Computed values

Within r²SCAN+rVV10, Sn3Te4 (R-3m) is found to have a rigidity modulus of 10 GPa and an elastic modulus (E) of 27 GPa.
Within r²SCAN, iron thiogallate (I-4) is found to have a largest local moment of 3.30 μ_B, a magnetic polarization J of 0.00 T and an energetic preference for ferromagnetism over the lowest-lying alternative ordering of -3 meV per magnetic atom.
Within r²SCAN+rVV10, Nd3Cu3Sb4 (I-43d) is found to have a heat of formation of -0.90 eV/atom.
rhombohedral BiAlO3 (R3c) (ion: Cu, by: interstitial, directions: 1) was studied in a search for hops corrected in HSE06 (with a learned potential, which alone relaxed some or all structures), where its HSE06-calculated migration energy Em of Cu_i along the easiest route equals 1.32 eV.
Within RPBE, the (111) face of SrSmTl2 (P4/mmm) is found to have a RPBE molecular adsorption energy of N2 of -0.25 eV.
GdBi16ScAs6Te18 (P1) was studied in r²SCAN+rVV10 (remark: the magnetic order is undecided), where its largest local moment equals 7.03 μ_B, its magnetic polarization J equals 0.06 T and its energetic preference for ferromagnetism over the lowest-lying alternative ordering equals -1 meV per magnetic atom.
RbY2Th6Al14Te2 (R-3m) was studied in r²SCAN, where its magnetic moment equals 0.00 μB/atom.
Within r²SCAN+U, LiGdMg2Mo6O16 (P3m1) is found to have an atomic volume of 12.5 Å³ per atom.
BaHgO2 (P6_322) was studied in r²SCAN+rVV10, where its bulk modulus K equals 62 GPa.
tin(II) sulfate (Pnma) was studied in r²SCAN, where its calculated density equals 4.01 g/cm3, its ΔE vs. competing phases equals 39 meV/atom and its cohesive energy of the solid equals 4.36 eV/atom. As measured, it has a density of 4.18 g/cm³ (given as specific gravity).
Within HSEsol, YAgBr2Cl2 (Cmmm) is found to have a calculated band gap of 3.36 eV.
Ni3GaSi5 (C2/c) was studied in r²SCAN, where its calculated density equals 5.42 g/cm3, its ΔE vs. competing phases equals -8 meV/atom, its cohesive energy of the solid equals 4.84 eV/atom and its DOS at the Fermi level equals 0.17 per eV per atom.
Within HSE, BeSiAs2 (P-4m2) is found to have a heat of formation of -0.29 eV/atom.
Within r²SCAN+rVV10, Ca3GeSe3S (Pmn2_1) is found to have a hydrogenic donor binding energy of 13.5 meV, a hydrogenic donor radius of 18.4 angstrom and a static permittivity εs in the screened Coulomb potential of a point charge of 27.3.
MgTiO2 (P63/mmc) was studied in r²SCAN, where its bulk modulus K equals 209 GPa.
MnB3 (C2/m) was studied in r²SCAN, where its heat of formation equals -0.17 eV/atom.
Tl4PbTe3 (I4/mcm) was studied in r²SCAN+rVV10, where its atomic volume equals 32.3 Å³ per atom. In the lab, it shows a volume of 31.96 Å³/atom (diffraction).
Within r²SCAN+rVV10, Sc3Ge6SbTe12 (P-1) is found to have a calculated density of 5.79 g/cm3.
Pt5ZnSe (P4/mmm) was studied in r²SCAN, where its calculated density equals 16.55 g/cm3, its ΔE vs. competing phases equals 137 meV/atom, its cohesive energy of the solid equals 4.83 eV/atom and its DOS at the Fermi level equals 0.38 per eV per atom.
Pt3InGe5 (Imm2) was studied in a learned potential, on a structure that the potential relaxed and DFT didn't, where its volume of the MLFF-optimized structure without DFT optimization equals 18.27 Å³ per atom, its E_f (MLIP energy and geometry, not DFT-relaxed) equals -0.330 eV/atom and its MLIP energy above competing phases (MLIP-relaxed structure, no DFT relaxation) equals 36 meV/atom.
The (111) face of Zn3Ge2Se4S3 (C222_1) was studied in r²SCAN (remark: may be polar), where its surface energy γ equals 0.51 J m-2.
Mg2TiVRh4 (Fd-3m) was studied in GGA-PBEsol, where its rigidity modulus equals 58 GPa and its elastic modulus (E) equals 157 GPa.
Within r²SCAN, TiNbWPb (P4/nmm) is found to have a heat of formation of 0.01 eV/atom.
Hf2Ta2PdSe (P4/nmm) was studied in rev-vdW-DF2, where its atomic volume equals 19.0 Å³ per atom.